{"compound": "hafnium tantalum carbide HfTa2C3", "space_group": "Immm", "system": "(010)-oriented surface, 9.0 Å thick layer", "method": "r2SCAN meta-GGA", "calculated E_g [eV]": 0.0}
{"compound": "ordered CdTe0.5Se0.5", "space_group": "P-4m2", "method": "PBE0", "calculated E_g [eV]": 1.8}
{"compound": "Al2PAs", "space_group": "R3m", "system": "(11-20) surface, 9.9 Å film", "method": "PBE+D4", "calculated E_g [eV]": 0.8}
{"compound": "(100)-oriented Si3GeSn2 surface", "space_group": "Imm2", "system": "H-terminated 4.1 Å slab", "method": "GLLB-SC", "calculated E_g [eV]": 2.3}
{"compound": "indium gallium aluminum arsenide InGaAlAs3", "space_group": "P3m1", "system": "(11-20)-oriented surface, 6.1 Å thick layer", "method": "DFT-LDA", "calculated E_g [eV]": 0.3}
{"compound": "Co-Al compound CoAl4", "space_group": "I4/m", "method": "DFT-LDA", "calculated E_g [eV]": 0.0}
{"compound": "(111)-oriented C surface", "space_group": "Fd-3m", "system": "H-terminated 16.5 Å slab", "method": "r2SCAN meta-GGA", "calculated E_g [eV]": 3.0, "experiment": "bulk C (diamond, Fd-3m): band gap = 5.5 eV (300 K)"}
{"compound": "ordered AlIn0.5Ga0.5O3", "space_group": "P-3m1", "method": "HSE06@PBE", "calculated E_g [eV]": 4.6}
{"compound": "BiSbS3", "space_group": "Cm", "system": "sheet, 2 layers", "method": "PBE+D3(BJ)", "calculated E_g [eV]": 0.9}
{"compound": "tin silicide SnSi5", "space_group": "P3m1", "method": "PBE0", "remark": "doubtful: the step to a band edge, which was taken from another method's bands, may not hold here", "calculated E_g [eV]": 1.2}
{"compound": "Ge", "space_group": "I41/amd", "method": "r2SCAN meta-GGA", "calculated E_g [eV]": 0.4}
{"compound": "cadmium chloride CdCl2", "space_group": "R-3m", "system": "freestanding sheet, 1L", "method": "PBE+D3(BJ)", "calculated E_g [eV]": 4.0, "experiment": "bulk CdCl2 (R-3m): band gap = 6.4 eV (single crystal, near-normal-incidence reflectance)"}
{"compound": "KSb2", "space_group": "C2/m", "system": "(010) surface, 8.4 Å film", "method": "HSE06@PBE", "calculated E_g [eV]": 0.7}
{"compound": "pilsenite (Bi4Te3)", "system": "(11-20)-oriented surface, 8.9 Å thick layer", "method": "HSEsol", "calculated E_g [eV]": 0.3}
{"compound": "Zn4Cd2S3Te2Se", "space_group": "Cm", "method": "PBEsol0", "calculated E_g [eV]": 1.8}
{"compound": "(001)-oriented monoclinic ZrO2 surface", "space_group": "P21/c", "system": "10.4 Å thick layer", "method": "SCAN", "calculated E_g [eV]": 4.0, "experiment": "bulk ZrO2 (P21/c): band gap = 5.5 eV"}
{"compound": "ordered Zr0.75Ti0.25Se2", "system": "freestanding sheet", "method": "HSE06 hybrid DFT", "calculated E_g [eV]": 0.6}
{"compound": "(010)-oriented ordered AlP0.5Sb0.5 surface", "space_group": "Cm", "system": "10.4 Å thick layer", "method": "HSE06@PBE", "calculated E_g [eV]": 1.3}
{"compound": "(010)-oriented Sn2Ge4Se3Te3 surface", "space_group": "Cm", "system": "18.8 Å thick layer", "method": "HSE06@PBE", "calculated E_g [eV]": 0.6}
{"compound": "indium bismuth phosphide In2BiP", "space_group": "P4mm", "method": "DFT-LDA", "calculated E_g [eV]": 0.0}
{"compound": "(11-20)-oriented GaAgSeTe surface", "space_group": "P3m1", "system": "9.6 Å thick layer", "method": "PBE+D3(BJ)", "calculated E_g [eV]": 0.8}
{"compound": "(100)-oriented ordered SrZr0.5Ti0.5O3 surface", "space_group": "I4/m", "system": "5.6 Å thick layer", "method": "GGA-PBEsol", "calculated E_g [eV]": 3.6}
{"compound": "(100)-oriented ordered Ga0.8Al0.2As surface", "space_group": "Imm2", "system": "8.1 Å thick layer", "method": "GGA-PBEsol", "calculated E_g [eV]": 1.0, "experiment": "Ga0.8Al0.2As (alloy, F-43m): band gap = 1.7 eV (film, host layers of quantum well solar cell)"}
{"compound": "La2TeI2", "space_group": "R-3m", "system": "freestanding sheet, 1L", "method": "LDA (VWN)", "calculated E_g [eV]": 0.0}
{"compound": "sinoite (Si2N2O)", "system": "(010)-oriented surface, 5.5 Å thick layer", "method": "r2SCAN meta-GGA", "calculated E_g [eV]": 3.2}
{"compound": "ZnCdCl3Br", "space_group": "P3m1", "method": "PBE+D3(BJ)", "calculated E_g [eV]": 3.1}
{"compound": "MgS", "space_group": "P63mc", "system": "(10-10) surface, 10.5 Å film", "method": "GGA-PBE", "calculated E_g [eV]": 0.3}
{"compound": "(110)-oriented ordered Rb0.5K0.5Br0.5I0.5 surface", "space_group": "P4/mmm", "system": "7.1 Å thick layer", "method": "HSE03", "calculated E_g [eV]": 4.8}
{"compound": "MoW2O9", "space_group": "P-3m1", "method": "GGA-PBEsol", "calculated E_g [eV]": 0.3}
{"compound": "NaMo3Se3", "space_group": "P63/m", "method": "r2SCAN meta-GGA", "calculated E_g [eV]": 0.0}
{"compound": "K2ClI", "space_group": "R-3m", "system": "(11-20) surface, 9.1 Å film", "method": "HSE06@PBE", "calculated E_g [eV]": 4.7}
{"compound": "(0001)-oriented quartz-type GeO2 surface", "system": "7.7 Å thick layer", "method": "rev-vdW-DF2", "calculated E_g [eV]": 2.5, "experiment": "bulk GeO2 (hexagonal, quartz type, P3121): band gap = 6.6 eV"}